DFT results

Mg$_3$Cd$_3$Zn$_2$S$_8$ (P-4, tetragonal), neutral V$_{\mathrm{Zn}}$ defect (site 1 of 2), 32-atom supercell, referenced to the pure elements
functional: WC
remark: doubtful: it includes the strain energy of another functional's geometry
defect formation enthalpy ΔH$_f$: 4.59 eV

Pr$_2$Fe$_2$O$_3$Se$_2$ (I4/mmm, tetragonal)
functional: PBEsol
remark: doubtful
unit cell dimension c: 17.91 Å
measured: c = 18.448 Å (powder, 295 K, X-ray Rietveld refinement)

PdAu$_2$Sn$_4$ (C2/m, monoclinic), (010) face, 10.4 Å slab
functional: r2SCAN
WF: 4.52 eV

ReAl$_{12}$ (Im-3, cubic), In$_{\mathrm{Al}}$ defect, 8.33% In doping
functional: LAK
density of states within about 0.4 eV of the Fermi energy: 0.226 states/eV per atom

UAsS (P4/nmm, tetragonal), (100) face, 9.5 Å slab
functional: HISS
remark: doubtful: this k-mesh is coarse for a metal
WF: 3.54 eV

Co3IrAl2Ga2 (Pmmm)
functional: r2SCAN
ρ: 9.636 g/cm³
mean nearest-neighbour distance: 2.466 Å
lattice constant a: 2.923 Å
lattice constant b: 4.093 Å
unit cell dimension c: 8.103 Å
average nearest-neighbor distance around Al (CN = 8): 2.507 Å

PNO (P3$_2$, trigonal), As$_{\mathrm{P}}$ defect, substitution level 1/18
functional: PBEsol+D3
calculated largest spacing between adjacent energy levels near the Fermi level: 4.101 eV
calculated energy separation between the highest filled and lowest empty states: 4.101 eV

BaPt$_4$In$_6$ (I-42m, tetragonal)
functional: PBEsol
bulk elastic modulus: 102 GPa

ZrTa$_2$Al$_4$ (I4/mmm, tetragonal), (101) face, 8.4 Å slab
functional: PBEsol
WF: 4.49 eV

Ti$_3$Nb$_2$ (I4/mmm, tetragonal), (001) face, 7.3 Å slab
functional: r2SCAN+D3(BJ)
E$_{surf}$: 2.16 J m-2

Ti$_6$VCrMn$_8$ (I4/mmm, tetragonal)
functional: r2SCAN
heat of formation: -0.04 eV/atom

Zr5Ru4Ni (P4/mmm), (110) surface, 6.8 Å film
functional: LDA
density of states within about 0.2 eV of the Fermi energy: 0.778 states/eV per atom

Ag7Cu (P4/mmm)
functional: PBEsol
lowest zone-center optical phonon frequency (negative if imaginary): 45.12 cm^-1

Nb3V8Al (P3m1), Ti substituting for V (site 2 of 4), 1 in 24
functional: PBEsol
substitution energy E$_{sub}$: 0.28 eV

MgCd4Se5 (Cm), (010) surface, 8.6 Å film
functional: r2SCAN+D4
remark: doubtful: it includes the strain energy of another functional's geometry
E$_{surf}$: 0.47 J m-2

Hf$_4$SiC$_2$ (P2$_1$/m, monoclinic)
functional: HSE12s
density of states within about 0.4 eV of the Fermi energy: 0.309 states/eV per atom

Lu$_4$NiGa$_{12}$ (Im-3m, cubic), Hf$_{\mathrm{Lu}}$ defect, substitution level 1/8
functional: r2SCAN
remark: doubtful
substitution energy E$_{sub}$: 0.95 eV

Mn$_2$FePdCoNi (I4mm, tetragonal)
functional: r2SCAN
density of states within about 0.4 eV of the Fermi energy: 0.549 states/eV per atom
spin polarization ratio near the Fermi energy: -48.35 %
maximum atom-resolved spin moment: 3.894 μB
ΔE$_{mix}$ vs. P4mm Mn$_2$FePdNi$_2$ and P4mm Mn$_2$FePdCo$_2$: -0.169 meV atom⁻¹

Cu2InAlTe4 (I-42m)
functional: PET-OMat-S (machine-learned potential)
G$_{Hill}$: 20.21 GPa
VRH-averaged elastic modulus E: 52.97 GPa
second-order elastic constant C$_{11}$: 63.28 GPa
second-order elastic constant C$_{12}$: 38.97 GPa
second-order elastic constant C$_{13}$: 37.94 GPa
second-order elastic constant C$_{33}$: 62.67 GPa

Sr$_2$LuBiO$_6$ (C2/m, monoclinic), Cd$_{\mathrm{Lu}}$ defect, substitution level 1/4
functional: HSE06
calculated largest spacing between adjacent energy levels near the Fermi level: 2.638 eV
calculated energy separation between the highest filled and lowest empty states: 0.000 eV
net μ$_{spin}$ per cell: 1 μB
maximum atom-resolved spin moment: 0.150 μB

Ir$_5$Rh (Amm2, orthorhombic), Ag$_{\mathrm{Rh}}$ defect, substitution level 1/6
functional: LDA
remark: doubtful: it includes the strain energy of another functional's geometry
substitution energy E$_{sub}$: 1.31 eV

HgMnF$_6$ (R-3, rhombohedral), neutral H$_{\mathrm{i}}$ defect, 32 atoms/cell
functional: DSH
remark: doubtful
calculated largest spacing between adjacent energy levels near the Fermi level: 5.077 eV

PdZn$_3$ (I4/mmm, tetragonal), (100) face, 5.5 Å slab
functional: optB88-vdW
density of states within about 0.2 eV of the Fermi energy: 0.370 states/eV per atom

Mg3CdZn4O8 (C2)
functional: r2SCAN
lattice constant a: 7.795 Å
lattice constant b: 7.966 Å
unit cell dimension c: 6.609 Å